Calculations on (As₄S₄)₂(SCl₂) [P1] with r2SCAN+D4 yield a formation energy of -0.16 eV atom⁻¹. With r²SCAN, we obtain for Cr₂SiB₂ [P6₃/mmc] a B0 of 196 GPa. Calculations on LuHCl₂ [P6₃/mmc] with HSE yield a magnetization M of 0.00 μB per atom. With r2SCAN+U, we obtain for Li3Co2(PO4)(P2O7) [P1] an atomic volume of 11.2 Å3/atom. With r²SCAN, we obtain for Co₅ZnAl₄ [C2/m] an atomic volume of 11.3 Å3/atom. Calculations on SrAuP [P-6m2] with r²SCAN yield an atomic volume of 23.2 Å3/atom. Calculations on ZrTaB₄ [P6/mmm] with r²SCAN yield a formation energy of -0.89 eV atom⁻¹. With r²SCAN, we obtain for Ca₂Ni₇ [R-3m] a formation energy of -0.10 eV atom⁻¹. With r²SCAN, we obtain for SrNi2P4 [Fddd] an atomic volume of 16.7 Å3/atom. Calculations on the (100) surface of zinc-blende HgSe [F-43m] with GGA-PBE yield an E_surf of 0.10 J m-2. Calculations on GeO2 [P-3m1] with r2SCAN+U+rVV10 yield a formation energy of -1.75 eV atom⁻¹. Experiment gives GeO2 (hexagonal, P3121) a formation enthalpy of -551 kJ/mol (298 K). Calculations on MoCoP [Pnma] with r²SCAN yield a site magnetic moment (max.) of 0.38 Bohr magnetons, a magnetization of 0.04 T, a magnitude of the spin polarisation of the Fermi-level density of states of 38 % and an energetic preference for ferromagnetism over the lowest-lying alternative ordering of 3 meV per magnetic atom. Calculations on Zr₅V₂H₁₃ [I-4m2] with r²SCAN yield a mass per unit volume of 5.53 g/cc, an energy above the convex hull of competing phases of 35 meV atom⁻¹, a cohesive energy (E_coh) of 3.91 eV atom⁻¹ and an electronic density of states at the Fermi level N(EF) of 0.29 per eV per atom. Calculations on LaSn [Cmcm] with GGA-PBE yield a mass per unit volume of 6.61 g/cc, an energy above the convex hull of competing phases of -27 meV atom⁻¹, a cohesive energy (E_coh) of 4.51 eV atom⁻¹ and an electronic density of states at the Fermi level N(EF) of 0.81 per eV per atom. With GGA-PBE, we obtain for TiOBr [Pmmn] an atomic volume of 20.9 Å3/atom. In experiments on it, the volume is 18.77 Å³/atom (diffraction). Calculations on ordered AgI₀.₈Br₀.₂ [Immm] with r2SCAN+rVV10 yield a magnetization M of 0.00 μB per atom. With r²SCAN, we obtain for Nb4GeAs3 [C2] a mass per unit volume of 7.86 g/cc, an energy above the convex hull of competing phases of 65 meV atom⁻¹, a cohesive energy (E_coh) of 5.42 eV atom⁻¹ and an electronic density of states at the Fermi level N(EF) of 0.50 per eV per atom. With r2SCAN+rVV10, we obtain for CsCa₄Bi₃ [P4/mmm] an atomic volume of 42.3 Å3/atom. With r²SCAN, we obtain for Sr2CrWO6 [I4/mmm] an atomic volume of 12.0 Å3/atom. With r2SCAN+U, we obtain for Hf₂VF₁₀ [Pmmm] a site magnetic moment (max.) of 2.24 Bohr magnetons, a magnetization of 0.00 T and an energetic preference for ferromagnetism over the lowest-lying alternative ordering of -20 meV per magnetic atom. Calculations on BaVCl₃ [P2₁/m] with r2SCAN+U+rVV10 yield an atomic volume of 25.2 Å3/atom. With r²SCAN, we obtain for Ba₂PtO₂ [I4/mmm] a magnetization M of 0.00 μB per atom. Calculations on Eu₂RhSi₃ [C222₁] with r²SCAN yield a site magnetic moment (max.) of 6.68 Bohr magnetons, a magnetization of 0.00 T, a magnitude of the spin polarisation of the Fermi-level density of states of 0.0 % and an energetic preference for ferromagnetism over the lowest-lying alternative ordering of -7 meV per magnetic atom. With GGA-PBE, we obtain for CsCl-type GdCu a site magnetic moment (max.) of 7.03 Bohr magnetons, a magnetization of 0.00 T, a magnitude of the spin polarisation of the Fermi-level density of states of 0.0 % and an energetic preference for ferromagnetism over the lowest-lying alternative ordering of -24 meV per magnetic atom. Calculations on NiFeOF₃ [Pmn2₁] (transition: Néel) with r2SCAN+U fit to orders yield a T_N^MF (total-energy mapping) of 622 K, a Weiss temperature θ from a fit to spin-configuration energies of -967 K, a magnon bandwidth from energy mapping of 97 meV and a spin-wave speed c from a spin model fitted to the energies of magnetic orderings of 19.7 km/s. Calculations on S₄O₇Cl₆ [C2] with r2SCAN+D4 yield an atomic volume of 20.0 Å3/atom. With r2SCAN+rVV10, we obtain for V₂O₅ [C2/m] (element: Li) an average voltage V_ave on Li uptake of 3.76 V and a Li intercalation capacity of 72 mAh/g. With HSE, we obtain for La₃Te₂I₅ [P2₁/m] a computed band gap of 1.75 eV. With r2SCAN+U+rVV10, we obtain for Rb₂CrMoCl₆ [C2/c] an atomic volume of 27.4 Å3/atom. Calculations on CaCuGaP₂ [P3m1] with r2SCAN+rVV10 yield a computed band gap of 0.00 eV. Calculations on Li₇O₂Br₃ [I4/mmm] with GGA-PBE yield an atomic volume of 16.9 Å3/atom. In experiments on Li7O2Br3 (I4/mmm), the volume is 14.66 Å³/atom (diffraction). With GGA-PBE, we obtain for Mn₃N₂ [I4/mmm] (non-spin-polarized) a mass per unit volume of 7.35 g/cc, a cohesive energy (E_coh) of 4.45 eV atom⁻¹ and an electronic density of states at the Fermi level N(EF) of 1.97 per eV per atom.